DFT results

Al₂Ca₃Si₃S₁₂ (Ia-3d) | DFT-HSE06 | frequency of the strongest Raman line in HSE06: 417 cm⁻¹ | scattering efficiency of the strongest Raman line above 50 cm⁻¹ in HSE06: 335.7 10⁻⁹ per cm and steradian | scattering efficiency of all the Raman lines above 50 cm⁻¹, longitudinal ones aside, in HSE06: 968.8 10⁻⁹ per cm and steradian | share of the strongest Raman line in the spectrum's area, in HSE06: 35 % | highest vibration at Γ, without the longitudinal shift, in HSE06: 551 cm⁻¹
vanadium(IV) sulfide (P6₃/mmc) | HSE06+D3 | frequency of the strongest Raman line in HSE06: 383 cm⁻¹ | scattering efficiency of the strongest Raman line above 50 cm⁻¹ in HSE06: 20396.0 10⁻⁹ per cm and steradian | scattering efficiency of all the Raman lines above 50 cm⁻¹, longitudinal ones aside, in HSE06: 24714.6 10⁻⁹ per cm and steradian | share of the strongest Raman line in the spectrum's area, in HSE06: 83 % | highest vibration at Γ, without the longitudinal shift, in HSE06: 489 cm⁻¹; vs experiment: VS2 (P-3m1): highest zone-centre phonon 390 cm⁻¹ (powder, 5 K, far-infrared absorption in a CsI pellet)
CaNiO2 (R-3m) | DFT-HSE06 | frequency of the strongest Raman line in HSE06: 355 cm⁻¹ | scattering efficiency of the strongest Raman line above 50 cm⁻¹ in HSE06: 23.4 10⁻⁹ per cm and steradian | scattering efficiency of all the Raman lines above 50 cm⁻¹, longitudinal ones aside, in HSE06: 26.5 10⁻⁹ per cm and steradian | share of the strongest Raman line in the spectrum's area, in HSE06: 88 % | highest vibration at Γ, without the longitudinal shift, in HSE06: 524 cm⁻¹
Ni₂K₃SbO₆ (C2/m) | DFT-HSE06 | frequency of the strongest Raman line in HSE06: 625 cm⁻¹ | scattering efficiency of the strongest Raman line above 50 cm⁻¹ in HSE06: 117.7 10⁻⁹ per cm and steradian | scattering efficiency of all the Raman lines above 50 cm⁻¹, longitudinal ones aside, in HSE06: 149.1 10⁻⁹ per cm and steradian | share of the strongest Raman line in the spectrum's area, in HSE06: 79 % | highest vibration at Γ, without the longitudinal shift, in HSE06: 625 cm⁻¹
InSbS₄ (I-4) | DFT-HSE06 (remark: relaxed again to an a axis 7% longer than its try's) | frequency of the strongest Raman line in HSE06: 261 cm⁻¹ | scattering efficiency of the strongest Raman line above 50 cm⁻¹ in HSE06: 1124.8 10⁻⁹ per cm and steradian | scattering efficiency of all the Raman lines above 50 cm⁻¹, longitudinal ones aside, in HSE06: 3343.4 10⁻⁹ per cm and steradian | share of the strongest Raman line in the spectrum's area, in HSE06: 34 % | highest vibration at Γ, without the longitudinal shift, in HSE06: 385 cm⁻¹
antimony(III) oxide fluoride (P2₁2₁2₁) | HSE06+D3 | frequency of the strongest Raman line in HSE06: 433 cm⁻¹ | scattering efficiency of the strongest Raman line above 50 cm⁻¹ in HSE06: 471.9 10⁻⁹ per cm and steradian | scattering efficiency of all the Raman lines above 50 cm⁻¹, longitudinal ones aside, in HSE06: 1278.4 10⁻⁹ per cm and steradian | share of the strongest Raman line in the spectrum's area, in HSE06: 37 % | highest vibration at Γ, without the longitudinal shift, in HSE06: 787 cm⁻¹
NiSr₃O₄ (Pmmm) | DFT-HSE06 | frequency of the strongest Raman line in HSE06: 563 cm⁻¹ | scattering efficiency of the strongest Raman line above 50 cm⁻¹ in HSE06: 88.1 10⁻⁹ per cm and steradian | scattering efficiency of all the Raman lines above 50 cm⁻¹, longitudinal ones aside, in HSE06: 128.7 10⁻⁹ per cm and steradian | share of the strongest Raman line in the spectrum's area, in HSE06: 68 % | highest vibration at Γ, without the longitudinal shift, in HSE06: 584 cm⁻¹
GeSe (Cmc21) | HSE06+D3 (remark: with a line 93% as strong at 186 cm⁻¹) | frequency of the strongest Raman line in HSE06: 66 cm⁻¹
ZnBaOSe (Cmcm) | DFT-HSE06 | frequency of the strongest Raman line in HSE06: 137 cm⁻¹ | scattering efficiency of the strongest Raman line above 50 cm⁻¹ in HSE06: 190.7 10⁻⁹ per cm and steradian | scattering efficiency of all the Raman lines above 50 cm⁻¹, longitudinal ones aside, in HSE06: 382.5 10⁻⁹ per cm and steradian | share of the strongest Raman line in the spectrum's area, in HSE06: 50 % | highest vibration at Γ, without the longitudinal shift, in HSE06: 606 cm⁻¹
nickel(II) stannate (R3c) | DFT-HSE06 | frequency of the strongest Raman line in HSE06: 448 cm⁻¹ | scattering efficiency of the strongest Raman line above 50 cm⁻¹ in HSE06: 72.1 10⁻⁹ per cm and steradian | scattering efficiency of all the Raman lines above 50 cm⁻¹, longitudinal ones aside, in HSE06: 201.3 10⁻⁹ per cm and steradian | share of the strongest Raman line in the spectrum's area, in HSE06: 36 % | highest vibration at Γ, without the longitudinal shift, in HSE06: 708 cm⁻¹
CaLa(PO4)F2 (Cc) | DFT-HSE06 | frequency of the strongest Raman line in HSE06: 964 cm⁻¹ | scattering efficiency of the strongest Raman line above 50 cm⁻¹ in HSE06: 21.2 10⁻⁹ per cm and steradian | scattering efficiency of all the Raman lines above 50 cm⁻¹, longitudinal ones aside, in HSE06: 132.9 10⁻⁹ per cm and steradian | share of the strongest Raman line in the spectrum's area, in HSE06: 16 % | highest vibration at Γ, without the longitudinal shift, in HSE06: 1092 cm⁻¹
magnesium fluorotitanate (R-3) | DFT-HSE06 (remark: relaxed again into space group Fm-3m, with a volume 8% larger than its try's, with a line 84% as strong at 296 cm⁻¹) | frequency of the strongest Raman line in HSE06: 685 cm⁻¹
SnNiAg₂O₄ (P2/m) | DFT-HSE06 (remark: with a line 65% as strong at 519 cm⁻¹) | frequency of the strongest Raman line in HSE06: 498 cm⁻¹